{"formula": "La3ZrIn12", "sg": "P4/mmm", "xc": "r²SCAN", "volume [Å³/atom]": 25.9}
{"formula": "ordered K₀.₅Li₀.₅F", "sg": "C2/c", "xc": "r2SCAN+rVV10", "volume [Å³/atom]": 13.8}
{"formula": "Lu₇Bi₈RuO₃₂", "sg": "P1", "xc": "B3LYP", "net magnetic moment [μB/atom]": 0.00}
{"formula": "molybdenum sulfide selenide (MoSeS)", "sg": "P3̄m1", "case": "sulfur-site nitrogen (N_S)", "xc": "the study of a defect (r2SCAN+rVV10, against HSE06's band edges)", "defect's formation energy in mid-gap, under the growth that favours it [eV]": 1.15}
{"formula": "PbPo", "sg": "Fm-3m", "observed": "density = 9.6 g/cm³ (halite)", "xc": "r2SCAN+rVV10", "density [g/cm³]": 9.51, "energy above competing phases [meV/atom]": -144, "cohesive energy [eV/atom]": 3.10}
{"formula": "Tl₂GeSe₃", "sg": "P1̄", "xc": "r2SCAN+rVV10", "formation energy [eV/atom]": -0.43}
{"formula": "Li₃Cd₂SbO₆", "sg": "C2/m", "xc": "r²SCAN", "bulk modulus [GPa]": 90}
{"formula": "Cu₂CdSiSe₃S (112̄)", "sg": "Cm", "xc": "r2SCAN+rVV10", "surface energy [J/m2]": 0.60}
{"formula": "Cu₃TaTeSe₃", "sg": "R3m", "xc": "HSE06+D3", "calculated least direct gap [eV]": 2.71, "calculated band gap with spin-orbit coupling [eV]": 1.99, "density [g/cm³]": 6.84, "energy above competing phases [meV/atom]": 17}
{"formula": "Fe₃Ni₁₃ (110)", "sg": "Im3̄m", "xc": "r²SCAN", "surface energy [J/m2]": 2.57}
{"formula": "Ag₃SbS₄", "sg": "Pmn2₁", "case": "sulfur-site bismuth (Bi_S)", "xc": "the study of a defect (r2SCAN, against HSE06's band edges)", "defect's formation energy in mid-gap, under the growth that favours it [eV]": 2.17}
{"formula": "BaSeO3", "sg": "P21/m", "observed": "formation enthalpy = -1041 kJ/mol", "xc": "r²SCAN", "formation energy [eV/atom]": -2.07}
{"formula": "CdAlSbS", "sg": "P3m1", "xc": "r²SCAN", "volume [Å³/atom]": 27.3}
{"formula": "C₆H₈N₄", "sg": "P2₁/c", "xc": "HSE", "calculated least direct gap [eV]": 4.30}
{"formula": "C₅H₉ON", "sg": "P2₁/c", "xc": "r2SCAN+rVV10", "formation energy [eV/atom]": -0.27}
{"formula": "chalcostibite CuSbS2", "sg": "Pnma", "case": "neutral S vacancy", "xc": "r²SCAN", "change of the net moment by a vacancy [μB]": 0.00}
{"formula": "Ca3UO6", "sg": "P21/c", "xc": "r²SCAN", "bulk modulus [GPa]": 113}
{"formula": "HfNiRh₂", "sg": "P4/mmm", "xc": "r²SCAN", "formation energy [eV/atom]": -0.69}
{"formula": "BaPd₅Si₁₂", "sg": "C2/m", "xc": "r2SCAN, with faces that a learned potential relaxed and DFT didn't", "formation energy of a 5 nm particle, from slabs that a learned potential relaxed and DFT didn't [eV per atom]": -0.106}
{"formula": "La₄SnTe₃", "sg": "Pm3̄m", "xc": "r2SCAN+rVV10", "bulk modulus [GPa]": 58}
{"formula": "LiMnI₃", "sg": "R3̄", "xc": "r2SCAN+rVV10", "net magnetic moment [μB/atom]": 0.00}
{"formula": "Gd2Ru2In", "sg": "P4/mbm", "case": "(201) surface, slab: large", "xc": "RPBE", "adsorption energy of H by RPBE [eV]": -0.875}
{"formula": "barium stannate (BaSnO₃)", "sg": "C2/c", "observed": "BaSnO3 (perovskite, Pm-3m): band gap = 3.1 eV", "xc": "HSE", "calculated band gap [eV]": 3.91}
{"formula": "Ba3SrTa2O9", "sg": "P63/m", "xc": "HSE", "net magnetic moment [μB/atom]": 0.00}